Within DFT (r2SCAN), FePd3 (I4/mmm) (remark: without LO-TO splitting) is found to have a highest zone-center phonon of 218 cm-1.
Within DFT (r2SCAN), tetragonal RbAuC2 (P4/mmm) (uniaxial [001] strain of -4.5%) (remark: without LO-TO splitting) is found to have a highest zone-center phonon of 2206 cm-1. When unstrained RbAuC2 (P4/mmm) is measured, the highest zone-centre phonon is 1991 cm⁻¹ (powder, Raman).
tetragonal RuCo3Al4 (P4/mmm) was studied in DFT (r2SCAN) (remark: without LO-TO splitting), where its highest zone-center phonon equals 430 cm-1.
hexagonal Zr2N2Se (P6_3/mmc) (biaxial ε_∥ = -0.5%, (0001) plane) was studied in HISS (remark: without LO-TO splitting), where its highest zone-center phonon equals 694 cm-1.
Within r2SCAN+rVV10, rhombohedral InGeSbSe4 (R3m) ([11-20], [0001] shear strain component = +6.75%) (remark: without LO-TO splitting) is found to have a highest zone-center phonon of 220 cm-1.
Sc3As2S (Immm) (-2% biaxial strain in the (100) plane) was studied in DFT-PBEsol (remark: without LO-TO splitting), where its highest zone-center phonon equals 315 cm-1.
Within MACE-MPA-0 (machine-learned potential), trigonal Hf3ZrSn2C2 (P3m1) (remark: without LO-TO splitting) is found to have a highest zone-center phonon of 465 cm-1.
Within DFT (r2SCAN), rhombohedral Mg2Pb3S3Se2 (R-3m) (remark: without LO-TO splitting) is found to have a highest zone-center phonon of 303 cm-1.
Within PET-MAD-S 1.6 (machine-learned potential), orthorhombic ordered PbGe0.25Sn0.75 (Cmm2) (remark: without LO-TO splitting) is found to have a highest zone-center phonon of 200 cm-1.
Within DFT (LDA), rhombohedral NaZnCl3 (R-3) (remark: without LO-TO splitting) is found to have a highest zone-center phonon of 280 cm-1.
Within DFT-PBEsol, tetragonal W5Mo4 (I4/mmm) (biaxial ε_∥ = -1%, (100) plane) (remark: without LO-TO splitting) is found to have a highest zone-center phonon of 257 cm-1.
Within DFT-PBEsol, orthorhombic Ti2AlSiGe (Imm2) (lattice parameters set to Hf2AlSiGe values) (remark: without LO-TO splitting) is found to have a highest zone-center phonon of 405 cm-1.
Within PET-MAD-S 1.6+D3(BJ) (machine-learned potential), monoclinic SbSeCl (C2/m) (biaxial ε_∥ = +1%, (100) plane) (remark: without LO-TO splitting) is found to have a highest zone-center phonon of 224 cm-1.
Within DFT-PBEsol, rhombohedral MgSe (R3m) (remark: without LO-TO splitting) is found to have a highest zone-center phonon of 307 cm-1.
Within DFT-PBEsol, trigonal SrCaPt2Ga2 (P-3m1) (remark: without LO-TO splitting) is found to have a highest zone-center phonon of 217 cm-1.
monoclinic V4Pt (C2/m) was studied in hybrid DFT (HSE06) (remark: without LO-TO splitting), where its highest zone-center phonon equals 309 cm-1.
Within DFT (r2SCAN), rhombohedral ordered GaP0.8Sb0.2 (R3m) (remark: without LO-TO splitting) is found to have a highest zone-center phonon of 379 cm-1.
orthorhombic ordered Si0.5Ge0.5 (Fmmm) was studied in BEEF-vdW (remark: without LO-TO splitting), where its highest zone-center phonon equals 473 cm-1. Measurements on Si0.5Ge0.5 (diamond-type random alloy, Fd-3m) find a highest zone-centre phonon of 490 cm⁻¹ (film, 300 K, Raman scattering).
Within DFT-PBEsol, tetragonal Rb2CrBr4 (I4/mmm) (remark: without LO-TO splitting) is found to have a highest zone-center phonon of 221 cm-1.
orthorhombic Hf3Mn2In (Cmmm) (lattice parameters set to Hf3Ti2In values) was studied in DFT (r2SCAN) (remark: without LO-TO splitting), where its highest zone-center phonon equals 167 cm-1.
orthorhombic InGaPSb (Pmm2) was studied in DFT (r2SCAN) (remark: without LO-TO splitting), where its highest zone-center phonon equals 318 cm-1.
VS2 (R-3m) was studied in rVV10 (remark: without LO-TO splitting), where its highest zone-center phonon equals 403 cm-1. Experiment gives VS2 (P-3m1) a highest zone-centre phonon of 390 cm⁻¹ (powder, 5 K, far-infrared absorption in a CsI pellet).
hexagonal YPd2Al (P6_3/mmc) (external pressure of 6 GPa) was studied in DFT (r2SCAN) (remark: without LO-TO splitting), where its highest zone-center phonon equals 310 cm-1.
2H-WTe2 (biaxial ε_∥ = +1.6%, (0001) plane) was studied in rVV10 (remark: without LO-TO splitting), where its highest zone-center phonon equals 227 cm-1.